| compound | symmetry | case | measured | theory | remark | result |
|---|---|---|---|---|---|---|
| wurtzite magnesium telluride | - | +1.5% biaxial strain in the (0001) plane | - | MACE-MPA-0+D3(BJ) (machine-learned potential) | without LO-TO splitting | highest-frequency Γ mode without LO–TO splitting 244 1/cm |
| Pb2HfTiO6 | P4mm | - | - | DFT-PBE | - | formation energy per atom -2.44 eV atom⁻¹ |
| Ca1 Li1 Mg2 | P4/mmm | +2.4% biaxial strain in the (001) plane | - | DFT-PBE | - | out-of-plane strain ε<sub>⊥</sub> for the (001) orientation -1.655 % |
| ordered Ga<sub>0.5</sub>Al<sub>0.5</sub>Bi | P-4m2 | -2% uniaxial strain along [001] | - | DFT (LDA) | - | total energy per atom referenced to zero strain 1.685 meV/atom; uniaxial tensile stress (negative in compression) -0.889 GPa |
| Ba1 Ca1 O6 Sn2 | P4/mmm | - | - | DFT-PBEsol | doubtful: two programs disagree under PBEsol | hole eff. mass (directional harmonic avg.) 1.694 m0 |
| SbPbPO6 | P312 | on the lattice of SbPbAsO6 | - | optB86b-vdW | - | hole eff. mass (directional harmonic avg.) 0.764 m0 |
| Al1 Ga1 In1 P3 | P3m1 | on the lattice of InGaAlAs3 | - | DFT-PBEsol | - | c<sub>33</sub> 111.7 GPa; c<sub>44</sub> 34.77 GPa; VRH Poisson's ratio 0.168; isotropic aggregate V<sub>P</sub> 5.299 km/s; S-wave velocity of the polycrystalline material 3.347 km/s; Debye temperature from elastic wave velocities 377.2 K |
| ScAlO3 | R3c | - | - | WC | doubtful | m<sub>e</sub>* 3.52 m0 |
| A-type yttria | - | - | Y2O3 (Ia-3): volume 14.89 Å³/atom (diffraction) | PET-OMat-S (machine-learned potential) | - | volume per atom 13.7 Å^3/atom |
| 1T-hafnium disulphide | - | - | highest zone-centre phonon 338 cm⁻¹ (Raman at room temperature) | PET-MAD-S 1.6+D3(BJ) (machine-learned potential) | without LO-TO splitting | highest-frequency Γ mode without LO–TO splitting 324 1/cm |
| Ga1 Ge2 S5 Sb1 | P3m1 | - | - | DFT (LDA) | - | volume per atom 19.4 Å^3/atom |
| B1 Ga1 P2 | P3m1 | - | - | DFT-r2SCAN | - | theoretical direct gap E<sub>g</sub>,dir 1.323 eV |
| ordered Ta<sub>0.5</sub>Nb<sub>0.5</sub>P | Cm | - | - | DFT-PBEsol | - | density 8.963 g/cm^3; mean nearest-neighbor separation 2.521 Å; lattice parameter along the a axis 11.40 Å; b-axis length 6.639 Å; c lattice constant 8.702 Å; β (conventional cell) 130.9 degrees |
| ordered PtGe<sub>0.25</sub>Si<sub>0.75</sub> | Pmc2<sub>1</sub> | +2% uniaxial strain along [010] | - | optB88-vdW | - | theoretical band gap 0.00 eV |
| C2 Mo1 Si1 | P-4m2 | +2% biaxial strain in the (001) plane | - | DFT-PBE | - | out-of-plane strain ε<sub>⊥</sub> for the (001) orientation -1.833 % |
| Na2H8AsPO10 | Pm | at 3 GPa | - | LAK | doubtful: the cell isn't fully relaxed | m<sub>e</sub>* 0.59 m0 |
| O8 Ta2 Ti1 Y1 | C2 | - | - | SevenNet-l3i5 (machine-learned potential) | - | G<sub>VRH</sub> 46.78 GPa; E<sub>VRH</sub> 124.1 GPa; VRH Poisson's ratio 0.326; isotropic aggregate V<sub>P</sub> 4.992 km/s; S-wave velocity of the polycrystalline material 2.536 km/s; Debye temperature from elastic wave velocities 370.4 K |
| W2S3Se | P-3m1 | +2.4% biaxial strain in the (0001) plane | - | PBE+D3(BJ) | - | out-of-plane strain ε<sub>⊥</sub> for the (0001) orientation -0.782 % |
| Ge1 Si3 Ti2 V2 | Pmmm | - | - | DFT-PBEsol | - | formation energy per atom -0.44 eV atom⁻¹ |
| LiAgH2O2 | Pm | - | - | DFT-PBEsol | - | mean distance between the lithium site and the 8 closest atoms 2.329 Å |
| Nb1 O4 V1 | Pmma | no spin | - | DFT-PBEsol | - | volume per atom 16.7 Å^3/atom |
| Ca1 Nb1 O2 S1 | P4/mmm | - | - | DFT-PBE | without LO-TO splitting | highest-frequency Γ mode without LO–TO splitting 523 1/cm |
| Nb1 S4 Se4 W3 | P3m1 | - | - | PBE+D3(BJ) | - | DOS within ~0.4 eV of E<sub>F</sub> 0.207 states/eV per atom |
| Al2 Th1 | P6/mmm | -1.2% uniaxial strain along [0001] | - | r2SCAN+rVV10 | - | DOS within ~0.2 eV of E<sub>F</sub> 0.210 states/eV per atom; average Fermi velocity 4.528 10⁵ m/s |